YScN2 (yttrium scandium nitride) (C2/m, No. 12), -0.8% uniaxial strain parallel to [100] | PBEsol (remark: without LO-TO splitting) | maximum zone-center phonon frequency (no LO-TO splitting): 610 cm-1
gallium phosphide, lattice fixed to that of InP | r2SCAN (remark: without LO-TO splitting) | maximum zone-center phonon frequency (no LO-TO splitting): 263 cm-1 [measured: unstrained GaP (zinc blende, F-43m): highest zone-centre phonon = 367 cm⁻¹ (Raman spectroscopy)]
Ti4AlC2Sb (P-6m2, No. 187) | PET-MAD-S 1.6 (machine-learned potential) (remark: without LO-TO splitting) | maximum zone-center phonon frequency (no LO-TO splitting): 604 cm-1
hcp Mg (P63/mmc) | r2SCAN (remark: without LO-TO splitting) | maximum zone-center phonon frequency (no LO-TO splitting): 271 cm-1 [measured: highest zone-centre phonon = 7.23 THz (hcp, 290 K, Γ3+ mode, from force-constant fit to measured phonon data)]
α-W2C (P-3m1) | MACE-MPA-0 (machine-learned potential) (remark: without LO-TO splitting) | maximum zone-center phonon frequency (no LO-TO splitting): 484 cm-1
PbTiO2Te (P4/mmm, No. 123) | PBE (remark: without LO-TO splitting) | maximum zone-center phonon frequency (no LO-TO splitting): 336 cm-1
Hf2Zr3S10 (I4/mmm) | MACE-MPA-0 (machine-learned potential) (remark: without LO-TO splitting) | maximum zone-center phonon frequency (no LO-TO splitting): 289 cm-1
wurtzite silicon carbide | PBEsol (remark: without LO-TO splitting) | maximum zone-center phonon frequency (no LO-TO splitting): 826 cm-1 [measured: SiC (3-layer polytype, F-43m): highest zone-centre phonon = 795 cm⁻¹ (Raman)]
SnSi5C6 (C2, No. 5) | GFN1-xTB (tight binding) (remark: without LO-TO splitting) | maximum zone-center phonon frequency (no LO-TO splitting): 780 cm-1
wurtzite CdS (P63mc), +2.4% biaxial strain in the (11-20) plane | PBEsol (remark: without LO-TO splitting) | maximum zone-center phonon frequency (no LO-TO splitting): 285 cm-1 [measured: CdS (F-43m): highest zone-centre phonon = 246 cm⁻¹ (film, 4.1 nm, 100 K, in situ resonant Raman)]
HfVSi2 (hafnium vanadium silicide) (Pmmm, No. 47) | r2SCAN (remark: without LO-TO splitting) | maximum zone-center phonon frequency (no LO-TO splitting): 395 cm-1
zirconium dioxide (P42/nmc, No. 137), (001) plane strained biaxially by +1.2% | PBEsol (remark: without LO-TO splitting) | maximum zone-center phonon frequency (no LO-TO splitting): 633 cm-1 [measured: unstrained ZrO2 (tetragonal, P42/nmc): highest zone-centre phonon = 648 cm⁻¹ (powder, Raman spectroscopy)]
AuCuAs (gold copper arsenide) (P4/nmm, No. 129) | PET-OMat-S (machine-learned potential) (remark: without LO-TO splitting) | maximum zone-center phonon frequency (no LO-TO splitting): 221 cm-1
KAg2PS4 (I-42m, No. 121) | r2SCAN (remark: without LO-TO splitting) | maximum zone-center phonon frequency (no LO-TO splitting): 523 cm-1
CdZnS2 (cadmium zinc sulfide) (P63mc, No. 186) | PBEsol (remark: without LO-TO splitting) | maximum zone-center phonon frequency (no LO-TO splitting): 338 cm-1
niobium(V) oxide (P21/m, No. 11) | PBE+D3(BJ) (remark: without LO-TO splitting) | maximum zone-center phonon frequency (no LO-TO splitting): 971 cm-1 [measured: Nb2O5 (H, P2/m): highest zone-centre phonon = 995 cm⁻¹ (298 K)]